| Formula | Space group | System | Method | Volume [Å³/atom] | measured |
|---|---|---|---|---|---|
| ordered CdS0.6Te0.4 | #119 | uniaxial strain ε = -1.5% along [001] | Stillinger-Weber (force field) | 28.1 | - |
| CoAuSn4 | P4/mmm | - | rMS-RPBEl | 22.1 | - |
| ordered ScTe0.5S0.5 | #194 | under biaxial strain of -3.6% in the (0001) plane | r²SCAN | 20.1 | - |
| Mg2Cd3S3Se2 | R3m | -1.5% biaxial strain in the (0001) plane | PBEsol | 24.8 | - |
| NiB (nickel boride) | #63 | uniaxial strain ε = -4.5% along [010] | r²SCAN | 7.8 | unstrained NiB (Cmcm): volume 8.02 Å³/atom (diffraction) |
| Ta2VSi2Ge | #65 | - | PBEsol | 14.9 | - |
| HfSnO4 | P2/c | - | PET-OMAD-S (machine-learned potential) | 13.8 | - |
| LaAlO3 | P21/m | - | r²SCAN | 14.0 | LaAlO3 (Pm-3m): volume 11.11 Å³/atom (diffraction) |
| SrCo2Ge2 (strontium cobalt germanide) | #139 | - | HSEsol | 16.7 | - |
| VNi6Bi | P4/mmm | -1% biaxial strain in the (001) plane | LDA | 11.7 | - |
| Zr2Zn3Ge (zirconium zinc germanide) | #25 | - | HSE06 | 17.1 | - |
| ZrNi2Si2 (zirconium nickel silicide) | #139 | under biaxial strain of +1.2% in the (001) plane | r2SCAN+SOC | 13.7 | unstrained ZrNi2Si2 (I4/mmm): volume 13.61 Å³/atom (diffraction) |